At the r2SCAN meta-GGA level, AgAuCu₃In [P3m1] shows an a-axis lattice constant of 4.394 Å, a unit-cell edge length c of 5.374 Å, a ρ of 11.28 g/cc and a nearest-neighbor distance averaged over all atoms of 2.660 Å. At the r2SCAN+D3(BJ) level, C₂₀H₁₆Br₄InS₈Se₈ [P-1] (at 2 GPa) shows an a-axis lattice constant of 6.383 Å, a b of 7.774 Å, a unit-cell edge length c of 32.90 Å, a ρ of 3.220 g/cc, a nearest-neighbor distance averaged over all atoms of 1.470 Å and a minimum first-shell distance around In of 2.486 Å. Measurements on C20H16Br4InS8Se8 (P-1) find a = 6.726, b = 8.362, c = 33.554 Å (293.1 K, X-ray diffraction, on the paper's own axes).